orthorhombic silver gallium telluride (AgGaTe₂) (space group Fdd2) was studied in PET-OMat-S (machine-learned potential), where its cell volume per atom equals 32 Å³/atom. Measurements on AgGaTe2 (I-42d) find a volume of 29.51 Å³/atom (diffraction).
Within r²SCAN, hexagonal Ru₃Ir (space group P-6m2) is found to have a formation energy from the elements of 0.0 eV per atom.
monoclinic W₄S₇Se (space group Pm) was studied in GFN1-xTB (tight binding) (remark: doubtful), where its CBM effective mass equals 0.80 m_e.
Within PET-OMat-S (machine-learned potential), orthorhombic Pb₃HfNb₂O₉ (space group Cmmm) (-0.5% (001) biaxial strain) is found to have a strain energy per atom of 0.767 meV atom⁻¹ and a direction-averaged in-plane stress σ_ip (positive for tension) of -1.775 GPa.
hexagonal Ti₃Pt₃GeSi₂ (space group P-62m) was studied in PBE, where its cell volume per atom equals 15 Å³/atom.
Within EAM (force field), NiCu2Al2 (space group R3m) (remark: doubtful: it relaxed to a cell whose proportions differ from the given one's by over 8%) is found to have a polycrystalline shear modulus in the Voigt-Reuss-Hill approximation of 24.75 GPa, a Hill Young's modulus E_H of 67.24 GPa, a second-order elastic constant C11 of 117.7 GPa, a second-order elastic constant C12 of 59.30 GPa, a second-order elastic constant C13 of 53.39 GPa and a second-order elastic constant C33 of 145.4 GPa.
tetragonal Ca₂ScNbO₆ (space group P4/mmm) (at 4.5 gigapascals) was studied in PBEsol, where its calculated band gap equals 1.3 eV.
Within r²SCAN, monoclinic TiIr₃O₈ (space group P2/m) is found to have a density of states within about 0.4 eV of the Fermi energy of 0.392 states/eV per atom.
Within optB88-vdW, trigonal V₂S₃Te (space group P3m1) is found to have a net magnetic moment μ of 0.2 Bohr magnetons per atom.
cubic cesium lead tribromide (uniaxial [111] strain of -1.6%) was studied in SevenNet-l3i5 (machine-learned potential), where its cell volume per atom equals 43 Å³/atom. As measured, unstrained CsPbBr3 (Pm-3m) has a volume of 40.45 Å³/atom (diffraction).
Within PBEsol, YSc2AlN4 (space group I4/mmm) is found to have a lattice parameter a of 4.567 angstrom, a c-axis lattice parameter of 8.779 angstrom, a mass per unit volume of 4.750 g/cm³, an avg. NN distance r_NN of 2.142 angstrom, a shortest Sc–neighbor distance in the first coordination shell of 2.195 angstrom and a longest Sc bond length in the first coordination shell of 2.290 angstrom.
Within r²SCAN, a sheet of ZnCl2 is found to have an IP of 8.2 eV.
orthorhombic Bi₂TiAlO₆ (space group Amm2) (uniaxial [010] strain of -2%) was studied in PBEsol, where its calculated band gap equals 0.0 eV.
Within r²SCAN, tetragonal Sr₃Hf₂ZrO₉ (space group P4/mmm) is found to have a lattice parameter a of 4.120 angstrom, a c-axis lattice parameter of 12.36 angstrom, a mass per unit volume of 6.764 g/cm³ and an avg. NN distance r_NN of 2.226 angstrom.
Within PBE+D3(BJ), trigonal TaW₂SnSe₃S₅ (space group P3m1) (+2.4% (0001) biaxial strain) is found to have a direction-averaged in-plane stress σ_ip (positive for tension) of 4.017 GPa.
Within r²SCAN, defect chalcopyrite zinc thiogallate (+1% (001) biaxial strain) is found to have a CBM effective mass of 0.24 m_e.